Ni3Cu (Pm-3m), (221) surface
functional: DFT-r2SCAN
vacuum work function: 4.66 eV

Mn5Co6Al (100) surface (Cmmm, orthorhombic)
functional: DFT-r2SCAN
vacuum work function: 4.45 eV

HfGaGe (131) surface (Cmcm, orthorhombic)
functional: DFT-r2SCAN
vacuum work function: 4.04 eV

TiMoN2 (100) surface (Pnma, orthorhombic)
functional: DFT-r2SCAN
vacuum work function: 3.61 eV

IrTe2 (C2/m), (20-1) surface
functional: DFT-r2SCAN
vacuum work function: 5.11 eV
expt.: IrTe2 (P-3m1): work function 5.3 eV (single crystal, (001) face, 298 K, photoemission secondary-electron edge)

Nb3Ga2 (221) surface (P4/mbm, tetragonal)
functional: DFT-r2SCAN
vacuum work function: 4.36 eV

LaMg2Ni9 (10-14) surface (R-3m, rhombohedral)
functional: DFT-r2SCAN
vacuum work function: 3.90 eV

β-strontium disilicide (110) surface
functional: DFT-r2SCAN
vacuum work function: 3.38 eV

CaNiGa4 (010) surface (Cmcm, orthorhombic), without spin polarization
functional: DFT-r2SCAN
vacuum work function: 4.18 eV

ThRh2Si2 (116) surface (I4/mmm, tetragonal)
functional: DFT-r2SCAN
vacuum work function: 3.80 eV

Fe2TiAl (Fm-3m), (110) surface
functional: DFT-r2SCAN
vacuum work function: 4.49 eV

Zr6Mn7 (C2/m), (20-3) surface
functional: DFT-r2SCAN
vacuum work function: 3.65 eV

Fe2Co13 (60-1) surface (C2/m, monoclinic)
functional: DFT-r2SCAN
vacuum work function: 4.88 eV

Nb5Si2As (001) surface (I4/mcm, tetragonal)
functional: DFT-r2SCAN
vacuum work function: 4.07 eV

MnCo2Ga4 (101) surface (P4/mmm, tetragonal)
functional: DFT-r2SCAN
vacuum work function: 4.28 eV

ScCo3C (Pm-3m), (111) surface
functional: DFT-r2SCAN
vacuum work function: 4.24 eV

MgNiIn (010) surface (Fddd, orthorhombic), without spin polarization
functional: DFT-r2SCAN
vacuum work function: 3.79 eV

Sc3InN2 (P63/mmc), (10-10) surface
functional: DFT-r2SCAN
vacuum work function: 3.24 eV

RbCu4Se3 (102) surface (P4/mmm, tetragonal)
functional: DFT-r2SCAN
vacuum work function: 4.43 eV

Zr2Pt (I4/mcm), (332) surface
functional: DFT-r2SCAN
vacuum work function: 3.92 eV

Co3Ga2Al2 (0001) surface (R-3m, rhombohedral)
functional: DFT-r2SCAN
vacuum work function: 5.05 eV

ThSi (Pnma), (102) surface
functional: DFT-r2SCAN
vacuum work function: 3.48 eV

Pt2Bi3Sb (100) surface (P2_1, monoclinic)
functional: r²SCAN+rVV10
vacuum work function: 4.31 eV

La3PdCu3 (001) surface (Cmcm, orthorhombic)
functional: DFT-r2SCAN
vacuum work function: 2.46 eV

Zr2Se (10-10) surface (P6_3/mmc, hexagonal)
functional: DFT-r2SCAN
vacuum work function: 4.07 eV

YWC2 (Pnma), (102) surface
functional: DFT-r2SCAN
vacuum work function: 3.27 eV

anti-NiAs-type rhodium monoboride (10-11) surface
functional: DFT-r2SCAN
vacuum work function: 5.24 eV

Cu5Au7 (C2/m), (30-1) surface
functional: DFT-r2SCAN
vacuum work function: 4.98 eV

YGaI (P-3m1), (0001) surface
functional: r²SCAN+rVV10
vacuum work function: 4.16 eV

ZrS (P63/mmc), (10-11) surface
functional: r²SCAN+rVV10
vacuum work function: 3.62 eV

Sc5O7 (C2/m), (101) surface
functional: r²SCAN+rVV10
vacuum work function: 2.75 eV

ScNi (211) surface (Pm-3m, cubic), without spin polarization
functional: DFT-r2SCAN
vacuum work function: 3.30 eV